DFT results

As measured, Na3AlF6 (P21/c) has a highest zone-centre phonon of 608 cm⁻¹ (powder, 295 K, ATR infrared).
Task: estimate the r2SCAN, harmonic result for sodium aluminum fluoride (Na3AlF6) (#14).
Answer: frequency of the lowest-lying optic mode at the Brillouin-zone centre (r²SCAN, imaginary taken as negative) 74 cm-1, highest zone-centre mode frequency from r²SCAN, neglecting LO–TO splitting 623 cm-1, lowest phonon frequency at cell-doubling wave vectors from r2SCAN (negative values denote imaginary modes) 43 cm-1, frequency of the most unstable phonon mode from r2SCAN (negative, or 0 if all modes are stable) 0 cm-1, phonon cutoff frequency from r2SCAN 681 cm-1 and first moment of the normalized r2SCAN phonon density of states 291 cm-1

Task: estimate the r2SCAN+rVV10, harmonic result for Cs2Tl3I5Br2 (P4/mmm).
Answer: frequency of the lowest-lying optic mode at the Brillouin-zone centre (r²SCAN, imaginary taken as negative) 8 cm-1, highest zone-centre mode frequency from r²SCAN, neglecting LO–TO splitting 173 cm-1, lowest phonon frequency at cell-doubling wave vectors from r2SCAN (negative values denote imaginary modes) 4 cm-1, frequency of the most unstable phonon mode from r2SCAN (negative, or 0 if all modes are stable) 0 cm-1, phonon cutoff frequency from r2SCAN 173 cm-1 and first moment of the normalized r2SCAN phonon density of states 57 cm-1

Q: What does r2SCAN, harmonic give for potassium lithium iron selenide (KLiFeSe2) (#119) (element: Fe)?
A: The frequency of the lowest-lying optic mode at the Brillouin-zone centre (r²SCAN, imaginary taken as negative) is 79 cm-1, the highest zone-centre mode frequency from r²SCAN, neglecting LO–TO splitting is 387 cm-1, the lowest phonon frequency at cell-doubling wave vectors from r2SCAN (negative values denote imaginary modes) is -24 cm-1 and the phonon cutoff frequency from r2SCAN is 405 cm-1.

Task: estimate the r2SCAN, harmonic result for ordered SrHf0.5Ti0.5O3 (#127).
Answer: frequency of the lowest-lying optic mode at the Brillouin-zone centre (r²SCAN, imaginary taken as negative) -162 cm-1, highest zone-centre mode frequency from r²SCAN, neglecting LO–TO splitting 843 cm-1, lowest phonon frequency at cell-doubling wave vectors from r2SCAN (negative values denote imaginary modes) -155 cm-1, frequency of the most unstable phonon mode from r2SCAN (negative, or 0 if all modes are stable) -162 cm-1 and phonon cutoff frequency from r2SCAN 843 cm-1

Q: What does r2SCAN+rVV10, harmonic give for Y(OH)3 (P21)?
A: The frequency of the lowest-lying optic mode at the Brillouin-zone centre (r²SCAN, imaginary taken as negative) is 123 cm-1, the highest zone-centre mode frequency from r²SCAN, neglecting LO–TO splitting is 3771 cm-1, the lowest phonon frequency at cell-doubling wave vectors from r2SCAN (negative values denote imaginary modes) is 53 cm-1, the phonon cutoff frequency from r2SCAN is 3785 cm-1, the first moment of the normalized r2SCAN phonon density of states is 904 cm-1 and the high-to-low edge ratio of the lowest-lying vibrational band gap at the r2SCAN level (1 if no gap opens) is 1.03.

Q: What does r2SCAN, harmonic give for NaNbN2 (R-3m)?
A: The frequency of the lowest-lying optic mode at the Brillouin-zone centre (r²SCAN, imaginary taken as negative) is -140 cm-1, the highest zone-centre mode frequency from r²SCAN, neglecting LO–TO splitting is 661 cm-1, the lowest phonon frequency at cell-doubling wave vectors from r2SCAN (negative values denote imaginary modes) is -154 cm-1, the frequency of the most unstable phonon mode from r2SCAN (negative, or 0 if all modes are stable) is -154 cm-1 and the phonon cutoff frequency from r2SCAN is 691 cm-1.

Task: estimate the r2SCAN, harmonic result for palladium antimonide (Pd3Sb) (#225).
Answer: frequency of the lowest-lying optic mode at the Brillouin-zone centre (r²SCAN, imaginary taken as negative) 124 cm-1, highest zone-centre mode frequency from r²SCAN, neglecting LO–TO splitting 178 cm-1, lowest phonon frequency at cell-doubling wave vectors from r2SCAN (negative values denote imaginary modes) -43 cm-1, frequency of the most unstable phonon mode from r2SCAN (negative, or 0 if all modes are stable) -43 cm-1 and phonon cutoff frequency from r2SCAN 188 cm-1

Q: What does r2SCAN+D4, harmonic give for VOF3 (#44)?
A: The frequency of the lowest-lying optic mode at the Brillouin-zone centre (r²SCAN, imaginary taken as negative) is 66 cm-1, the highest zone-centre mode frequency from r²SCAN, neglecting LO–TO splitting is 1070 cm-1, the lowest phonon frequency at cell-doubling wave vectors from r2SCAN (negative values denote imaginary modes) is 41 cm-1, the frequency of the most unstable phonon mode from r2SCAN (negative, or 0 if all modes are stable) is 0 cm-1, the phonon cutoff frequency from r2SCAN is 1136 cm-1 and the first moment of the normalized r2SCAN phonon density of states is 358 cm-1.

Task: estimate the r2SCAN, harmonic result for LaRhPtGeSi (P4/nmm).
Answer: frequency of the lowest-lying optic mode at the Brillouin-zone centre (r²SCAN, imaginary taken as negative) 73 cm-1, highest zone-centre mode frequency from r²SCAN, neglecting LO–TO splitting 378 cm-1, lowest phonon frequency at cell-doubling wave vectors from r2SCAN (negative values denote imaginary modes) 40 cm-1, frequency of the most unstable phonon mode from r2SCAN (negative, or 0 if all modes are stable) 0 cm-1, phonon cutoff frequency from r2SCAN 378 cm-1 and first moment of the normalized r2SCAN phonon density of states 167 cm-1

Q: What does r2SCAN+rVV10, harmonic give for Ag2BiTeI3 (#6)?
A: The frequency of the lowest-lying optic mode at the Brillouin-zone centre (r²SCAN, imaginary taken as negative) is 22 cm-1, the highest zone-centre mode frequency from r²SCAN, neglecting LO–TO splitting is 148 cm-1, the lowest phonon frequency at cell-doubling wave vectors from r2SCAN (negative values denote imaginary modes) is 11 cm-1, the frequency of the most unstable phonon mode from r2SCAN (negative, or 0 if all modes are stable) is 0 cm-1, the phonon cutoff frequency from r2SCAN is 151 cm-1 and the first moment of the normalized r2SCAN phonon density of states is 79 cm-1.

Task: estimate the r2SCAN, harmonic result for ThAl2 (P6/mmm).
Answer: frequency of the lowest-lying optic mode at the Brillouin-zone centre (r²SCAN, imaginary taken as negative) 148 cm-1, highest zone-centre mode frequency from r²SCAN, neglecting LO–TO splitting 398 cm-1, lowest phonon frequency at cell-doubling wave vectors from r2SCAN (negative values denote imaginary modes) 56 cm-1, frequency of the most unstable phonon mode from r2SCAN (negative, or 0 if all modes are stable) 0 cm-1, phonon cutoff frequency from r2SCAN 412 cm-1 and first moment of the normalized r2SCAN phonon density of states 204 cm-1

Q: What does r2SCAN+rVV10, harmonic give for (H3O)Cl·H2O (#6)?
A: The frequency of the lowest-lying optic mode at the Brillouin-zone centre (r²SCAN, imaginary taken as negative) is 115 cm-1, the highest zone-centre mode frequency from r²SCAN, neglecting LO–TO splitting is 3448 cm-1, the lowest phonon frequency at cell-doubling wave vectors from r2SCAN (negative values denote imaginary modes) is -14 cm-1 and the phonon cutoff frequency from r2SCAN is 3523 cm-1.